Simulation summary

In the lab, unstrained CuInTe2 (I-42d) shows a volume of 29.33 Å³/atom (diffraction).
Task: estimate the hybrid DFT (HSE06) result for chalcopyrite copper indium ditelluride (+1% biaxial strain in the (001) plane).
Answer: volume 30.8 Å³ per atom

Task: estimate the MACE-MPA-0 (machine-learned potential) result for PtCoAl (P63/mmc) (remark: without LO-TO splitting).
Answer: highest zone-center phonon 336 cm⁻¹

Task: estimate the DFT (PBEsol) result for magnesite (magnesium carbonate) (R-3c).
Answer: electron effective mass 1.18 electron masses

Task: estimate the DFT (PBEsol) result for PdGaSn (R3m).
Answer: density of states within about 0.2 eV of the Fermi level 0.386 states/eV per atom and mean Fermi velocity 7.561 10⁵ m/s

Task: estimate the DFT (r2SCAN) result for Sc2GeSe (P3m1).
Answer: formation energy -1.31 eV per atom

Task: estimate the hybrid DFT (HSE06) result for Rh2Ga2Sn (P-3m1).
Answer: density of states within about 0.2 eV of the Fermi level 0.346 states/eV per atom, shear modulus (Hill average) 47.73 GPa, Young's modulus (Hill average) 129.5 GPa, elastic constant C11 225.7 GPa, elastic constant C12 98.70 GPa and elastic constant C13 111.7 GPa

Q: What does DFT (LDA) give for MoS2 (Pa-3) (at 2 GPa) (remark: doubtful: it includes the strain energy of another functional's geometry)?
A: The enthalpy relative to the octahedral (1T) structure is 358.6 meV/atom.

Task: estimate the MACE-MPA-0 (machine-learned potential) result for ordered GaSb0.5As0.5 (Cmmm).
Answer: volume 28.6 Å³ per atom

Q: What does rVV10 give for C5H5N3S (P-1)?
A: The volume is 10.5 Å³ per atom.

Q: What does B1WC give for Ga3Al2P2Sb3 (I-4m2) (+4.5% shear strain between [110] and [001])?
A: The computed band gap is 0.89 eV.

Task: estimate the DFT (r2SCAN) result for AgAsSe (P21/m).
Answer: volume 21.5 Å³ per atom

Task: estimate the DFT (PBEsol) result for CrZn3 (I4/mmm) (remark: without LO-TO splitting).
Answer: highest zone-center phonon 243 cm⁻¹

Task: estimate the DFT (LDA) result for MoTaS4 (P-6m2) (-1.5% uniaxial strain along [0001]).
Answer: density of states within about 0.2 eV of the Fermi level 0.412 states/eV per atom, energy relative to the unstrained cell 1.088 meV/atom and uniaxial stress, positive in tension -1.378 GPa

Task: estimate the DFT (r2SCAN) result for Sc8Fe3RuPd4 (I4/mmm) (at 12 GPa).
Answer: change in volume -7.621 %

Task: estimate the hybrid DFT (HSE06) result for Cd2Hg3S4Se (Imm2).
Answer: volume 26.5 Å³ per atom

Task: estimate the DFT (PBEsol) result for Li2ThBi2 (P-3m1) (at 1 GPa).
Answer: volume 26.9 Å³ per atom

Task: estimate the DFT (PBEsol) result for Li4SiGeS6 (Cm) (+1.5% biaxial strain in the (001) plane).
Answer: energy relative to the unstrained cell 1.692 meV/atom and mean in-plane stress, positive in tension 1.024 GPa

Task: estimate the HSE06+D3(BJ) result for PbF4 (I-43m) (at 2 GPa).
Answer: computed band gap 1.78 eV

Q: What does hybrid DFT (HSE06) give for Sr2ZrTiO6 (P4/mmm) (remark: doubtful: it includes the strain energy of another functional's geometry)?
A: The formation energy is -3.35 eV per atom.

Task: estimate the DFT (r2SCAN) result for LuBr3 (P63/m).
Answer: elastic constant C33 90.14 GPa, elastic constant C44 8.18 GPa, Poisson's ratio (Hill average) 0.195, longitudinal speed of sound in a polycrystal 2.099 km/s, transverse speed of sound in a polycrystal 1.292 km/s and elastic Debye temperature 130.0 K

Task: estimate the HSE06+D3(BJ) result for LiH4PCO3 (P21/c) (+2.4% uniaxial strain along [010], other dimensions held).
Answer: computed smallest direct gap 7.694 eV, hole mass (harmonic mean over directions) 3.743 m_e, energy relative to the unstrained cell 0.872 meV/atom and uniaxial stress, positive in tension 1.270 GPa

Task: estimate the PET-OMat-S (machine-learned potential) result for RuPd3Ir2Si3 (Amm2).
Answer: volume 14.4 Å³ per atom

Q: What does hybrid DFT (HSE06) give for CdSnZn2O4 (Pmm2)?
A: The computed smallest direct gap is 2.095 eV.

Task: estimate the PET-MAD-S 1.6 (machine-learned potential) result for ordered ZnGa0.5Al0.5 (C2/m) (-2.4% biaxial strain in the (001) plane).
Answer: energy relative to the unstrained cell 6.165 meV/atom and mean in-plane stress, positive in tension -2.536 GPa